Formula & Space group & System & Functional & Atomic volume [Å³/atom] & expt. \\
\hline
trigonal NaLuHgF6 & P3, no. 143 & - & PBE0 & 12.3 & - \\
tetragonal SbF3 (antimony(III) fluoride) & P4_2/mnm, no. 136 & - & r2SCAN+D4 & 16.5 & SbF3 (Ama2): volume = 16.76 Å³/atom (diffraction) \\
hexagonal Zr2Mo3Fe & P6_3/mmc, no. 194 & - & r²SCAN & 17.5 & - \\
monoclinic KAg2F7 & C2, no. 5 & - & BEEF-vdW & 18.6 & - \\
hexagonal TaNi2Be3 & P6/mmm, no. 191 & - & r²SCAN & 10.4 & - \\
Eu3ZnN & Pm-3m & - & r²SCAN & 25.1 & - \\
tetragonal Fe2AsF3 & I-4m2, no. 119 & - & r2SCAN+U & 17.8 & - \\
tetragonal PdPtCuGa & P4/nmm, no. 129 & - & r²SCAN & 13.8 & - \\
RhO(OH) & P212121 & - & r²SCAN & 8.2 & - \\
tetragonal AgBiF4 & I4_1/amd, no. 141 & - & r²SCAN & 15.1 & - \\
monoclinic NaAlTiO4 & P2_1/m, no. 11 & nonmagnetic calculation & r²SCAN & 11.6 & - \\
cubic Na3P (sodium phosphide) & Fm-3m, no. 225 & - & LAK & 20.1 & Na3P (P63/mmc): volume = 23.32 Å³/atom (165 K, diffraction) \\
trigonal Ba3YbTa2O9 & P-3m1, no. 164 & nonmagnetic calculation & r2SCANh & 14.7 & - \\
monoclinic Lu2ScRhC4 & C2/m, no. 12 & - & r²SCAN & 12.5 & - \\
cubic Li4GeO4 (lithium orthogermanate) & P-43m, no. 215 & - & r²SCAN & 9.0 & Li4GeO4 (Cmcm): volume = 9.60 Å³/atom (diffraction) \\
trigonal Gd8C3S6 & P-31m, no. 162 & - & GGA-PBE & 21.6 & - \\
orthorhombic Li10Ti3Si2O15 & Cmc2_1, no. 36 & - & r²SCAN & 10.5 & - \\
orthorhombic V3O2F4 & Pmn2_1, no. 31 & - & r2SCAN+rVV10 & 11.2 & - \\
rhombohedral BiIrF6 & R-3m, no. 166 & - & r²SCAN & 12.3 & - \\
tetragonal RbInBr4 & I4_1/a, no. 88 & - & r2SCAN+rVV10 & 36.6 & - \\
alpha-BiI & C2/m & - & r2SCAN+D4 & 41.3 & volume = 39.31 Å³/atom (diffraction) \\
orthorhombic ScCrO2(OH)2 & Fdd2, no. 43 & - & HSE & 8.5 & - \\
triclinic K2Be5H12 & P1, no. 1 & nonmagnetic calculation & r²SCAN & 10.3 & - \\
K2(AsF6)F & C2/m & - & r²SCAN & 15.8 & - \\
tetragonal HgTe (mercuric telluride) & I4_1/amd, no. 141 & - & r2SCAN+D4 & 29.6 & HgTe (F-43m): volume = 33.85 Å³/atom (diffraction) \\
marcasite-type iron diselenide & - & - & r²SCAN & 16.4 & volume = 16.52 Å³/atom (198 K, diffraction) \\
orthorhombic Cs3Lu5Sb6 & F222, no. 22 & - & r2SCAN+rVV10 & 41.5 & - \\
tetragonal RbCoO2 & I-42d, no. 122 & - & HSE & 16.3 & - \\
tetragonal SrCoI4 & I4_1/a, no. 88 & - & r2SCAN+U+rVV10 & 37.5 & - \\
triclinic TcAsP3 & P-1, no. 2 & - & r²SCAN & 16.8 & - \\
rhombohedral LaLuO3 (lanthanum lutetium oxide) & R3c, no. 161 & - & HSE & 15.1 & - \\
rock-salt MgSe & Fm-3m & - & r²SCAN & 20.5 & - \\